r2SCAN predicts that 2H-copper(I) chromite ((0001) in-plane biaxial strain of -1.5%) has a maximum atom-resolved spin moment of 2.731 Bohr magnetons. In the lab, unstrained CuCrO2 (R-3m) shows an ordered moment of 2.8 μB (single crystal, for Cr, 5 K, neutron diffraction).
HSE06 gives triiron boride in I4̄2m, No. 121 ((100) in-plane biaxial strain of -3.6%) an average DOS within approximately ±0.4 eV of the Fermi level of 0.318 states/eV per atom, a spin polarisation in the vicinity of the Fermi level of -36.51 % and a maximum atom-resolved spin moment of 3.019 Bohr magnetons.